With HSEsol, we obtain for Tl3NbS4 (P-43m) a calculated minimum direct band gap of 3.90 eV, a mass per unit volume of 3.19 g/cc and a decomposition energy (negative if stable) of 68 meV per atom. When Tl3NbS4 (I-43m) is measured, the optical gap is 2.5 eV (optical transmittance edge).
With HSE06, we obtain for SiTe3Zn (C2/m) a calculated minimum direct band gap of 1.67 eV.
Calculations on Ba4AsCl5 (Immm) with HSE06 yield a calculated minimum direct band gap of 2.24 eV.
Calculations on AgHg2InTe4 (I-4) with HSEsol yield a calculated minimum direct band gap of 0.42 eV, a mass per unit volume of 7.05 g/cc and a decomposition energy (negative if stable) of 2 meV per atom.
Calculations on BaCl2·2H2O (P4/nmm) with HSE06 yield a calculated minimum direct band gap of 6.23 eV.
Calculations on K3Ta3O6(BO3)2 (P-62m) with HSE06 yield a calculated minimum direct band gap of 4.41 eV. Measurements on it find a band gap of 4.0 eV (tungsten bronze).
Calculations on 4H-SnSe2 (P63mc) with HSE06 yield a calculated minimum direct band gap of 1.18 eV. Experiment gives SnSe2 (CdI2 type (C6), P-3m1) a smallest direct gap of 1.62 eV (direct transition, optical absorption).
With r2SCAN, we obtain for Al2CaSe4 (P4/nbm) a calculated minimum direct band gap of 3.39 eV.
Calculations on MnO(OH) (P212121) with r2SCAN+U yield a calculated minimum direct band gap of 0.24 eV.
With HSE06, we obtain for F6TiV (R-3) a calculated minimum direct band gap of 1.04 eV.
With PBE, we obtain for K4S4Ti (P-43m) a calculated minimum direct band gap of 2.59 eV.
Calculations on SrHgO2 (R-3m) with HSE06 yield a calculated minimum direct band gap of 4.26 eV, a mass per unit volume of 6.52 g/cc and a decomposition energy (negative if stable) of -193 meV per atom.
Calculations on Nb2Ru3GeSi (R3m) (no spin) with r2SCAN yield a calculated minimum direct band gap of 0.75 eV.
Calculations on AgI2LaSe (R-3m) with r2SCAN+rVV10 yield a calculated minimum direct band gap of 2.55 eV.
Calculations on Fe2O6Rb3 (Pm) with r2SCAN+U yield a calculated minimum direct band gap of 0.58 eV.
Calculations on Au3KS2 (R-3m) with HSEsol yield a calculated minimum direct band gap of 2.39 eV and a mass per unit volume of 5.92 g/cc.
Calculations on AuBi2BrO4 (P4/mbm) with HSE06 yield a calculated minimum direct band gap of 2.55 eV.
With r2SCAN, we obtain for Mn6O7 (P-1) a calculated minimum direct band gap of 0.75 eV.
Calculations on Cs2HgO2 (I4/mmm) with HSE06 yield a calculated minimum direct band gap of 3.69 eV, a mass per unit volume of 5.71 g/cc and a decomposition energy (negative if stable) of -224 meV per atom.
Calculations on In(OH)2F·H2O (P21) with HSE06 yield a calculated minimum direct band gap of 5.29 eV.
With r2SCAN+U, we obtain for NaFeF4 (I41md) a calculated minimum direct band gap of 3.73 eV.
With HSE06, we obtain for Al3LuSe6 (C2/m) a calculated minimum direct band gap of 1.77 eV.
With r2SCAN+rVV10, we obtain for Ti3Br8 (C2) a calculated minimum direct band gap of 0.66 eV.
Calculations on LiYbSi2O6 (C2/c) with r2SCAN yield a calculated minimum direct band gap of 1.09 eV.
With r2SCAN, we obtain for FeO6Ra2W (I4/mmm) a calculated minimum direct band gap of 0.44 eV.
Calculations on InBr3 (C2/m) with HSE06 yield a calculated minimum direct band gap of 3.76 eV.
Calculations on rhombohedral ClOY with r2SCAN yield a calculated minimum direct band gap of 5.20 eV.
Calculations on HgZn2Cl6 (C2/m) with HSE06 yield a calculated minimum direct band gap of 3.48 eV.
Calculations on LaNaO2 (R-3m) with HSE06 yield a calculated minimum direct band gap of 5.86 eV.
Calculations on Hf3N4 (Fd-3m) with HSE06 yield a calculated minimum direct band gap of 2.10 eV. As measured, Hf3N4 (cubic Th3P4 type, I-43d) has a band gap of 1.8 eV (nearly direct; spectroscopy combined with theory, soft X-ray spectroscopy).
Calculations on LaOBr (P4/nmm) with HSE06 yield a calculated minimum direct band gap of 5.29 eV. In experiments on LaOBr (P4/nmm), the band gap is 5.35 eV (powder, diffuse reflectance).
With r2SCAN+U, we obtain for Cr2MgO4 (Cmcm) a calculated minimum direct band gap of 2.68 eV. When Cr2MgO4 (Fd-3m) is measured, the band gap is 3.47 eV (nanostructure, UV-vis absorbance).